Simulation summary

We ran r²SCAN+U on Ag1 F2 Mo1 O4 P1 (P-1) and found that its mean atomic volume is 13.7 Å³/atom.
When Ge1 Ni1 O5 Pt1 (P-1) is calculated with r²SCAN+U, the mean atomic volume is 10.0 Å³/atom.
We ran r²SCAN+rVV10 on Hf1 In1 S5 Sb1 (Pnma) and found that its mean atomic volume is 24.5 Å³/atom.
We ran r2SCAN on YRuVO6 (P-1) and found that its mean atomic volume is 11.4 Å³/atom.
We ran r²SCAN+rVV10 on Co1 Ga1 S5 Ta1 (P1) and found that its mean atomic volume is 19.7 Å³/atom.
When Ag2 Mn1 S1 Se3 (Pmn2₁) is calculated with r²SCAN+rVV10, the mean atomic volume is 22.2 Å³/atom.
We ran HSE06 on Ge1 H7 N3 S2 Zn1 (R3) and found that its mean atomic volume is 20.2 Å³/atom.
In the lab, V1 Zn3 (Pm-3m) shows a volume of 14.24 Å³/atom (diffraction). When V1 Zn3 (P4/mmm) is calculated with r2SCAN, the mean atomic volume is 13.9 Å³/atom.
When As2 Ge1 Pd1 (P2₁2₁2₁) is calculated with r²SCAN+rVV10, the mean atomic volume is 18.9 Å³/atom.
We ran r2SCAN on B3 Ba2 Cl1 O9 Sr3 (Pnma) and found that its mean atomic volume is 15.6 Å³/atom.
When Ge1 Mn2 Se5 (C222₁) is calculated with HSE06+D3, the mean atomic volume is 23.4 Å³/atom.
When AgTaSb2S6 (R-3m) is calculated with r²SCAN+rVV10, the mean atomic volume is 27.1 Å³/atom.